First-principles data

Within r2SCAN, Ta<sub>2</sub>WMoSi<sub>8</sub> (010) (space group Cmm2, No. 35) (film thickness 4.0 Å) is found to have a surface energy σ of 2.28 J m-2.

Bi substituting for Si (site 1 of 2) in ZrSi5N8 (space group I-4) (1 in 10) was studied in HSE06 (remark: doubtful: a missing or small moment may come from starting with too little spin, or none), where its computed width of the largest electronic gap close to E<sub>F</sub> equals 2.267 eV, its computed occupied-unoccupied gap equals 0.000 eV, its cell spin magnetic moment equals 0.000 Bohr magnetons and its largest on-site spin moment equals 0.000 Bohr magnetons.

Within PBEsol, the (001) surface of RuO2 (space group P42/mnm) (7.7 Å film) is found to have a WF of 4.36 eV. Experiment gives RuO2 (P42/mnm) a work function of 4.95 eV (uniformly oxidised above 600 C).

Within PBE, In<sub>3</sub>Al<sub>3</sub>SbP<sub>3</sub>As<sub>2</sub> (space group Cm, No. 8) is found to have a m<sub>h</sub>* (harmonic average over directions) of 0.181 m_0 and a ΔH<sub>mix</sub> relative to In<sub>3</sub>Al<sub>3</sub>P<sub>4</sub>As<sub>2</sub> (Cm) and In<sub>3</sub>Al<sub>3</sub>Sb<sub>4</sub>As<sub>2</sub> (Cm) of 13.18 meV per atom.

millerite-type NiSe (11-20) (film thickness 19.7 Å) was studied in PBEsol, where its surface energy σ equals 0.71 J m-2.

Within HSE06@PBE, the (100) surface of Ge4Si (space group C2/m) (11.5 Å film, hydrogen-capped) is found to have an EA of 3.34 eV.

Within RPBE+D3, wurtzite GaP (11-20) (film thickness 3.8 Å) is found to have a computed band gap E<sub>g</sub> of 2.08 eV. In experiments on GaP (P63mc), the band gap is 2.19 eV (nanostructure, film, 10 K, photoluminescence excitation).

Within PBEsol, Au<sub>3</sub>SbS<sub>3</sub> (space group R3c, No. 161) is found to have a m<sub>h</sub>* (harmonic average over directions) of 0.426 m_0.

Within PBEsol, a neutral vacancy on the O sublattice (V<sub>O</sub>) (next to 1 Ir and 2 Ru) in RuIrO<sub>4</sub> (space group P-42<sub>1</sub>m, No. 113) (24-atom cell, μ<sub>i</sub> = μ<sub>i</sub>(pure element)) is found to have a defect formation energy of 3.89 eV.

Within vdW-DF-cx, O substituting for F in cubic perovskite KNiF3 (space group Pm-3m) (4.17% O) (remark: not the ground state; doubtful: the moment doesn't fit the electron count, so bands are partly filled on this k-mesh) is found to have a cell spin magnetic moment of 15.94 Bohr magnetons and a largest on-site spin moment of 1.710 Bohr magnetons.

Within HSEsol, Y<sub>2</sub>GaInN<sub>4</sub> (11-20) (space group R-3m, No. 166) (film thickness 6.7 Å) is found to have a computed smallest direct gap of 1.579 eV.

An ultrathin sheet of ordered GaSe<sub>0.25</sub>S<sub>0.75</sub> (space group Cm, No. 8) (2 ML) was studied in PBE+D3(BJ), where its electron effective mass m* equals 0.19 m_0.

A sheet of β-InSe (space group P63/mmc) (1 layer) was studied in SevenNet-0+D3(BJ) (machine-learned potential), where its energy of cleavage equals 0.29 J m-2.

Within PBE+D3(BJ), NbS<sub>2</sub>Br<sub>2</sub> (space group C2/m, No. 12) is found to have a Γ-point frequency of the computational cell's topmost phonon branch of 580.3 cm-1.

Within PBEsol, Ni<sub>2</sub>CuZn<sub>3</sub> (space group P4/mmm, No. 123) is found to have a lowest optical phonon frequency at Γ (imaginary shown as negative) of 108.0 cm-1.

Within PBE, Ru (space group Fm-3m, No. 225) is found to have a bulk modulus of 308 GPa. In experiments on Ru (hcp, P63/mmc), the bulk modulus is 323.4 GPa (powder, 300 K, XRD compression curve to 151 GPa).

HfGeSiN<sub>4</sub> (space group I2<sub>1</sub>2<sub>1</sub>2<sub>1</sub>, No. 24) was studied in r²SCAN+rVV10 (remark: doubtful: it includes the strain energy of another functional's geometry), where its formation energy per atom equals -1.10 eV/atom.

Within MEAM (force field), B19 TiPt (100) (space group Pmma, No. 51) (film thickness 11.4 Å) is found to have a surface energy σ of 2.52 J m-2.

Within revPBE, W<sub>3</sub>Re (0001) (space group R-3m, No. 166) (film thickness 5.4 Å) (remark: doubtful: it includes the strain energy of another functional's geometry) is found to have a surface energy σ of 3.26 J m-2.

Within PBEsol, ordered InAs<sub>0.5</sub>P<sub>0.5</sub> (11-20) (space group P3m1, No. 156) (film thickness 6.3 Å) is found to have a computed band gap E<sub>g</sub> of 1.07 eV.

Within PBE, half-Heusler TiNiSi (110) (film thickness 5.9 Å) is found to have a WF of 4.18 eV.

A neutral Ga-on-Al antisite in GaAlPSb (space group R3m) (28-atom cell, from the pure elements) was studied in r2SCAN (remark: doubtful: it includes the strain energy of another functional's geometry), where its defect formation energy equals 0.39 eV.

rutile HfO<sub>2</sub> (100) (film thickness 7.3 Å) was studied in HSE06@PBE, where its computed band gap E<sub>g</sub> equals 5.61 eV. Experimentally, bulk HfO2 (P21/c) has a band gap of 5.9 eV.

Cl incorporated on the N sublattice (Cl<sub>N</sub>) in ordered W<sub>0.5</sub>Mo<sub>0.5</sub>N (space group P6<sub>3</sub>/mmc, No. 194) (site fraction 1/16) was studied in r2SCAN, where its substitution energy E<sub>sub</sub> equals 5.00 eV.